Calculated properties

PbSnI4 [P2/m], sheet, 3 layers
functional: PBE+D3(BJ)
ionization potential: 5.9 eV

(11-20)-oriented Al2GaNP2 surface [P3m1], d_slab = 3.6 Å
functional: GGA-PBEsol
ionization potential: 5.7 eV

rutile TiO2 [P42/mnm], (001) surface, 4.4 Å film
functional: HSE
ionization potential: 6.2 eV
experiment: ionisation energy = 7.36 eV (single crystal, (001) face, photoelectron spectroscopy)

(11-20)-oriented ordered PbS0.75Se0.25 surface [R-3m], d_slab = 10.5 Å
functional: HSE03
ionization potential: 4.5 eV